Q: What does r2SCAN give for neutral Li in an interstitial position (Liᵢ) in HfN₈Si₅ [I4̄] (28-atom cell)?
A: The largest host-atom relaxation distance is 0.323 Å.

Task: estimate the MACE-MPA-0 (machine-learned potential) result for TiAl3-type Ga₃Nb.
Answer: enthalpy of formation -0.31 eV per atom

Task: estimate the PBE result for neutral B in an interstitial position (Bᵢ) in MoSi₄W [Pmmn] (24-atom cell).
Answer: largest host-atom relaxation distance 0.267 Å

Task: estimate the r2SCAN result for a neutral Si-on-Sn antisite defect (Si_{Sn}) (site 2 of 4) in Si₅Sn₂ [R3m] (42-atom cell).
Answer: average outward breathing displacement of the defect's nearest neighbours -0.179 Å and largest host-atom relaxation distance 0.217 Å

Q: What does r2SCAN give for a substitutional Pb impurity at the Sb site (Pb_{Sb}) in pyrite-type AuSb₂ (1 in 16)?
A: The D(E) averaged from about 0.4 eV below to about 0.4 eV above EF is 0.402 states/eV per atom.

Q: What does HSE06@PBE give for LiZnP [F-43m]?
A: The calculated bandgap energy is 1.91 eV.
When LiZnP (F-43m) is measured, the band gap is 2.04 eV (optical measurement at room temperature).

Q: What does PBEsol give for HT-CoLiO₂?
A: The atomic volume is 7.9 Å^3/atom.
Measurements on CoLiO2 (R-3m) find a volume of 8.04 Å³/atom (298 K, diffraction).

Task: estimate the Stillinger-Weber (force field) result for CdHg₄S₅ [I4̄m2].
Answer: lowest optical phonon frequency at Γ (imaginary shown as negative) 45.21 cm^-1

Q: What does revPBE give for a (110) surface slab of ClK (about 11 Å thick, with Na for the outermost K)?
A: The VBM depth below vacuum is 5.85 eV.

Q: What does EAM (force field) give for the (010) surface of AgAl₂Ni [C2/m] (7.1 Å film)?
A: The γ_surf is 1.27 J/m2.

Task: estimate the PBEsol result for Ge₂SiSn [P3m1].
Answer: a 4.117 Å, length of lattice vector c 6.793 Å, density 4.864 g/cc, ⟨dNN⟩ 2.475 Å and shortest distance between non-H atoms 2.422 Å

Q: What does PBE give for the (112̄0) surface of CdPbTe₂ [R3̄m] (8.8 Å film)?
A: The VBM depth below vacuum is 4.71 eV.